{"compound": "FeZr6Se2", "space_group": "P-62m", "method": "SCAN+rVV10", "average volume per atom [A^3/atom]": 19.1}
{"compound": "FeCoNiPt", "space_group": "Pm", "system": "2 + 2 superlattice", "method": "DFT (PBEsol)", "average volume per atom [A^3/atom]": 11.9}
{"compound": "PtPdSe4", "space_group": "P21/c", "system": "superlattice period 1 + 1", "method": "DFT (PBEsol)", "average volume per atom [A^3/atom]": 19.3}
{"compound": "Al2Ga6SrBa", "space_group": "P4mm", "system": "superlattice period 1 + 1", "method": "DFT (r2SCAN)", "average volume per atom [A^3/atom]": 22.0}
{"compound": "CdGeN2", "space_group": "I-42d", "method": "PET-OMAD-S (machine-learned potential)", "average volume per atom [A^3/atom]": 13.0}
{"compound": "Pd3Cu3Co2", "space_group": "Pmmn", "system": "superlattice period 2 + 2", "method": "EAM (force field)", "average volume per atom [A^3/atom]": 12.9}
{"compound": "MoNbS4", "space_group": "R3m", "system": "superlattice period 1 + 1", "method": "r²SCAN+D3(BJ)", "average volume per atom [A^3/atom]": 18.4}
{"compound": "W2Ta", "space_group": "Fd-3m", "method": "DFT (PBEsol)", "average volume per atom [A^3/atom]": 17.0}
{"compound": "NbN", "space_group": "P-62m", "expt.": "NbN (Fm-3m): volume = 10.47 Å³/atom (diffraction)", "method": "SevenNet-0 (machine-learned potential)", "average volume per atom [A^3/atom]": 11.8}
{"compound": "Mo2AsP", "space_group": "Pmm2", "system": "superlattice period 4 + 4", "method": "DFT (PBEsol)", "average volume per atom [A^3/atom]": 15.0}
{"compound": "B2AsP", "space_group": "P-4m2", "system": "3 + 3 superlattice", "method": "DFT (PBEsol)", "average volume per atom [A^3/atom]": 12.6}
{"compound": "TlZn2Nb", "space_group": "P4/mmm", "method": "SevenNet-l3i5 (machine-learned potential)", "average volume per atom [A^3/atom]": 17.7}
{"compound": "HfNb2", "space_group": "Cmcm", "method": "HISS", "average volume per atom [A^3/atom]": 19.5}
{"compound": "RuCo2Cr", "space_group": "I-4m2", "method": "MACE-MPA-0 (machine-learned potential)", "average volume per atom [A^3/atom]": 11.7}
{"compound": "GaFe2", "space_group": "P-3m1", "method": "DFT (r2SCAN)", "average volume per atom [A^3/atom]": 12.4}
{"compound": "inverse Heusler CoFe2Si", "space_group": "F-43m", "method": "PET-OMat-S (machine-learned potential)", "average volume per atom [A^3/atom]": 11.0}
{"compound": "rock-salt ZrN", "expt.": "volume = 11.99 Å³/atom (diffraction)", "method": "PET-MAD-S 1.6 (machine-learned potential)", "average volume per atom [A^3/atom]": 12.2}
{"compound": "Ba3SSe2", "space_group": "P-3m1", "method": "PET-OMAD-S (machine-learned potential)", "average volume per atom [A^3/atom]": 34.1}
{"compound": "SnSeS", "space_group": "P3m1", "system": "superlattice period 4 + 4", "method": "PBEsol+D3", "remark": "doubtful: it relaxed to a cell whose proportions differ from the given one's by over 8%", "average volume per atom [A^3/atom]": 23.3}
{"compound": "LaSF", "space_group": "P4/nmm", "expt.": "volume = 19.09 Å³/atom (diffraction)", "method": "SevenNet-l3i5 (machine-learned potential)", "average volume per atom [A^3/atom]": 19.2}
{"compound": "AuAg", "space_group": "P4/nmm", "system": "superlattice period 4 + 4", "method": "DFT (r2SCAN)", "average volume per atom [A^3/atom]": 17.6}
{"compound": "GeHfO3", "space_group": "R3m", "method": "DFT (PBEsol)", "average volume per atom [A^3/atom]": 13.8}
{"compound": "Zn2SeS", "space_group": "P4/mmm", "system": "superlattice period 3 + 3", "method": "hybrid DFT (HSE06)", "average volume per atom [A^3/atom]": 17.7}
{"compound": "Pt2RhRuFe2", "space_group": "P4mm", "system": "superlattice period 2 + 2", "method": "DFT (PBEsol)", "average volume per atom [A^3/atom]": 13.2}
{"compound": "Ti3Zr3Sc2P4", "space_group": "Pmm2", "system": "superlattice period 1 + 1", "method": "PET-OMAD-S (machine-learned potential)", "average volume per atom [A^3/atom]": 16.6}
{"compound": "CaBrCl", "space_group": "Cmmm", "system": "1 + 1 superlattice", "method": "WC", "average volume per atom [A^3/atom]": 30.4}
{"compound": "AlZrHf", "space_group": "Amm2", "system": "superlattice period 1 + 1", "method": "DFT (r2SCAN)", "average volume per atom [A^3/atom]": 20.3}
{"compound": "D03 GaFe3", "space_group": "Fm-3m", "expt.": "GaFe3 (Pm-3m): volume = 12.67 Å³/atom (diffraction)", "method": "PET-OMat-S (machine-learned potential)", "average volume per atom [A^3/atom]": 11.9}
{"compound": "ZrHfCS", "space_group": "P-6m2", "method": "N12", "average volume per atom [A^3/atom]": 14.4}
{"compound": "GaAlCu2Te4", "space_group": "I-4", "system": "superlattice period 1 + 1", "method": "DFT (r2SCAN)", "average volume per atom [A^3/atom]": 27.4}
{"compound": "Ir3Hf2", "space_group": "I4/mmm", "method": "DFT (r2SCAN)", "remark": "doubtful", "average volume per atom [A^3/atom]": 16.9}
{"compound": "K2TaNbO6", "space_group": "R3m", "system": "1 + 1 superlattice", "method": "DFT (PBEsol)", "average volume per atom [A^3/atom]": 12.7}